| Compound | Space group | System | Theory | Result | observed |
|---|---|---|---|---|---|
| AlN | F-43m | +4.5% uniaxial strain along [001], other dimensions held | GW (G₀W₀@HSE06) | calculated smallest direct gap 5.956 eV | AlN (F-43m): smallest direct gap = 5.93 eV (film, spectroscopic ellipsometry) |
| tetragonal Ca2K3F7 | I4/mmm | - | r2SCAN | calculated smallest direct gap 6.926 eV | - |
| YLu3S8 | P1 | - | PBEsol | calculated smallest direct gap 1.956 eV | - |
| triclinic GaPOS3 | P1 | +2.4% strain along the [001] axis, no transverse cell relaxation | evGW@r²SCAN | calculated smallest direct gap 5.513 eV | - |
| tetragonal AlInSrTe4 | P4/nbm | - | r²SCANh+SOC | calculated smallest direct gap 1.670 eV | - |
| tetragonal Zr2SiGeO8 | I-4m2 | biaxially strained by -1% in the (110) plane | rev-vdW-DF2 | calculated smallest direct gap 4.994 eV | - |
| tetragonal In4LiF5 | I4/m | - | HSE06 | calculated smallest direct gap 1.284 eV | - |
| tetragonal Zn2BeMgO4 | I-42m | - | PBEsol+D3(BJ) | calculated smallest direct gap 2.143 eV | - |
| tetragonal Sn2CaSrN4 | P4mm | - | r²SCAN0 | calculated smallest direct gap 3.213 eV | - |
| trigonal WPtCaO6 | P312 | - | HISS | calculated smallest direct gap 4.391 eV | - |
| SrPb4Se5 | Immm | - | HSE06 | calculated smallest direct gap 1.390 eV | - |
| Pb4SnTe5 | R-3m | -3% biaxial strain in the (0001) plane, other dimensions held | HSE06 | calculated smallest direct gap 0.777 eV | Pb0.8Sn0.2Te (alloy, Fm-3m): band gap = 0.21 eV (300 K, p-type, electrolyte contact, near-surface region, capacitance-voltage extrapolation) |
| B1 magnesium selenide | - | under uniaxial strain of +3.6% in the [001] direction | PBEsol | calculated smallest direct gap 2.252 eV | unstrained MgSe (zinc blende, F-43m): band gap = 4.05 eV (300 K) |
| rhombohedral PbBrI | R-3m | under 2 GPa | TASK | calculated smallest direct gap 3.351 eV | - |
| trigonal cesium monoxide (Cs2O) | P-3m1 | - | r2SCAN | calculated smallest direct gap 2.033 eV | Cs2O (R-3m): smallest direct gap = 2.2 eV (powder, 4.2 K, optical absorption) |
| rhombohedral VAu3SSe3 | R3m | - | DD-r²SCANH | calculated smallest direct gap 1.612 eV | - |
| trigonal Al6AsSb5 | P3m1 | - | PBEsol | calculated smallest direct gap 0.422 eV | - |
| rhombohedral Al5As3P2 | R3m | - | HSE06 | calculated smallest direct gap 3.013 eV | - |
| rhombohedral BiSb3Te6 | R3m | - | SCAN0 | calculated smallest direct gap 0.967 eV | BiSb3Te6 (alloy, R-3m): band gap = 0.17 eV (FTIR absorption edge) |
| trigonal KGeO6I | P312 | under uniaxial strain of -1.2% in the [1-100] direction | PBEsol | calculated smallest direct gap 2.829 eV | - |
| zinc-blende CdS | F-43m | +1% uniaxial strain along [001] | r²SCAN+D3(BJ) | calculated smallest direct gap 1.532 eV | unstrained CdS (sphalerite, F-43m): band gap = 2.42 eV (298 K) |
| trigonal Al2InNP2 | P3m1 | under 4 GPa | PBE0 | calculated smallest direct gap 1.659 eV | - |
| rhombohedral HgNa2K2As2 | R-3m | - | r2SCAN | calculated smallest direct gap 1.050 eV | - |
| monoclinic zirconium molybdate (ZrMo2O8) | C2/m | - | rVV10 | calculated smallest direct gap 3.047 eV | - |
| ZrAuAl | F-43m | - | HSE06 | calculated smallest direct gap 0.899 eV | - |
| monoclinic SnKH | P2_1/m | - | PBEsol | calculated smallest direct gap 0.440 eV | - |
| trigonal Al3InP3Sb | P3m1 | - | sX-LDA | calculated smallest direct gap 0.798 eV; mh* (harmonic average over directions) 0.285 m0 | - |
| tetragonal InMgBr2Cl | P4/mmm | under uniaxial strain of +1% in the [110] direction | PBEsol | calculated smallest direct gap 2.572 eV | - |
| orthorhombic TiSi2C3 | Pmm2 | keeping the ZrSi2C3 lattice | HSE03 | calculated smallest direct gap 2.089 eV | - |
| tetragonal Li2Rb2SSe | P4mm | - | HSE06 | calculated smallest direct gap 3.745 eV | - |
| monoclinic Zn2SnK2Te4 | C2/m | - | PBEsol+U | calculated smallest direct gap 0.825 eV | - |
| orthorhombic tungsten dioxydichloride (WO2Cl2) | Pmc2_1 | - | M08-SO | calculated smallest direct gap 6.038 eV | WO2Cl2 (Cc): band gap = 2.8 eV (UV-vis diffuse reflectance) |